Calculated properties

SevenNet-l3i5 (machine-learned potential) gives BaSrIn₂I₆ (R3) an elastic constant C44 of 3.22 GPa, a highest zone-centre vibration of the computed cell of 103.9 cm⁻¹, a Poisson's ratio (Hill average) of 0.351, a longitudinal speed of sound in a polycrystal of 1.491 km/s, a transverse speed of sound in a polycrystal of 0.714 km/s and an elastic Debye temperature of 63.98 K.

MACE-MPA-0 (machine-learned potential) predicts that GaAl₃AsSb₃ (P3m1) has an elastic constant C44 of 23.16 GPa, a Poisson's ratio (Hill average) of 0.293, a Vickers hardness (empirical estimate) of 3.873 GPa, a longitudinal speed of sound in a polycrystal of 4.509 km/s, a transverse speed of sound in a polycrystal of 2.440 km/s and an elastic Debye temperature of 265.5 K.

MACE-MPA-0 (machine-learned potential) predicts that BaLaZn₂Si₂ (P3̄m1) has an elastic constant C44 of 30.11 GPa, a Poisson's ratio (Hill average) of 0.210, a longitudinal speed of sound in a polycrystal of 4.297 km/s, a transverse speed of sound in a polycrystal of 2.603 km/s and an elastic Debye temperature of 293.3 K.

PET-OMat-S (machine-learned potential) gives Hf6PtTe2 (P-62m) an elastic constant C44 of 56.02 GPa, a Poisson's ratio (Hill average) of 0.390, a longitudinal speed of sound in a polycrystal of 3.391 km/s, a transverse speed of sound in a polycrystal of 1.441 km/s and an elastic Debye temperature of 174.7 K.

SevenNet-l3i5 (machine-learned potential) predicts that Pt₁₂Co₂Ni (I4/m) has an elastic constant C44 of 110.8 GPa, a highest zone-centre vibration of the computed cell of 215.5 cm⁻¹, an energy of mixing from Pt4Ni and Pt4Co in the I4/m structure of -1.325 meV/atom, a Poisson's ratio (Hill average) of 0.366, a longitudinal speed of sound in a polycrystal of 4.373 km/s and a transverse speed of sound in a polycrystal of 2.010 km/s.

EAM (force field) predicts that Fe4Pt5Ni (P4/mmm) has an elastic constant C44 of 87.74 GPa, a Poisson's ratio (Hill average) of 0.378, a longitudinal speed of sound in a polycrystal of 4.206 km/s, a transverse speed of sound in a polycrystal of 1.865 km/s and an elastic Debye temperature of 268.0 K.

PET-MAD-S 1.6 (machine-learned potential) gives ZnCd4S5 (I-4) an elastic constant C44 of 27.88 GPa, a highest zone-centre vibration of the computed cell of 305.7 cm⁻¹, a Poisson's ratio (Hill average) of 0.367, a longitudinal speed of sound in a polycrystal of 4.346 km/s, a transverse speed of sound in a polycrystal of 1.990 km/s and an elastic Debye temperature of 231.2 K.

PET-OMAD-S (machine-learned potential) gives LiBaBi (P4/nmm) an elastic constant C44 of 13.31 GPa, a Poisson's ratio (Hill average) of 0.210, a longitudinal speed of sound in a polycrystal of 2.776 km/s, a transverse speed of sound in a polycrystal of 1.681 km/s and an elastic Debye temperature of 174.9 K.

PET-OMAD-S (machine-learned potential) gives Ti₄BiN₂S (P6̄m2) an elastic constant C44 of 46.69 GPa, a Poisson's ratio (Hill average) of 0.319, a longitudinal speed of sound in a polycrystal of 5.604 km/s, a transverse speed of sound in a polycrystal of 2.888 km/s and an elastic Debye temperature of 405.5 K.

PBEsol predicts that Co₈N (Fm3̄m) has an elastic constant C44 of 134.0 GPa, a largest spin moment on one atom of 1.914 μB, a Poisson's ratio (Hill average) of 0.301, a longitudinal speed of sound in a polycrystal of 6.664 km/s, a transverse speed of sound in a polycrystal of 3.556 km/s and an elastic Debye temperature of 550.7 K.

PET-OMat-S (machine-learned potential) gives AuZn₄Ga (P4/mmm) an elastic constant C44 of 37.46 GPa and a Poisson's ratio (Hill average) of 0.392.

HSE06 gives silver aluminium diselenide (P4̄m2) an elastic constant C44 of 23.44 GPa, a Poisson's ratio (Hill average) of 0.347, a longitudinal speed of sound in a polycrystal of 4.114 km/s, a transverse speed of sound in a polycrystal of 1.990 km/s and an elastic Debye temperature of 228.6 K.

PET-OMat-S (machine-learned potential) gives copper gallium ditelluride (P3m1) an elastic constant C44 of 15.99 GPa, a Poisson's ratio (Hill average) of 0.321, a longitudinal speed of sound in a polycrystal of 3.482 km/s, a transverse speed of sound in a polycrystal of 1.790 km/s and an elastic Debye temperature of 195.5 K. Measurements on CuGaTe2 (I-42d) find a longitudinal speed of sound of 3.985 km/s (polycrystal, ultrasonic pulse-echo), a transverse speed of sound of 2.115 km/s (polycrystal, ultrasonic pulse-echo) and a Debye temperature of 226.2 K (extrapolated to 0 K).

MACE-MPA-0 (machine-learned potential) gives Ca2MgO3 (P-3m1) an elastic constant C44 of 78.55 GPa, a Poisson's ratio (Hill average) of 0.231, a longitudinal speed of sound in a polycrystal of 8.008 km/s, a transverse speed of sound in a polycrystal of 4.737 km/s and an elastic Debye temperature of 671.8 K.

PET-OMat-S (machine-learned potential) predicts that CrRh₂Co (I4/mmm) has an elastic constant C44 of 155.4 GPa, a Poisson's ratio (Hill average) of 0.118, a longitudinal speed of sound in a polycrystal of 5.301 km/s, a transverse speed of sound in a polycrystal of 3.489 km/s and an elastic Debye temperature of 485.4 K.

PET-OMat-S (machine-learned potential) predicts that VPt₁₂Pd₃ (P4/mmm) has an elastic constant C44 of 76.35 GPa and a Poisson's ratio (Hill average) of 0.384.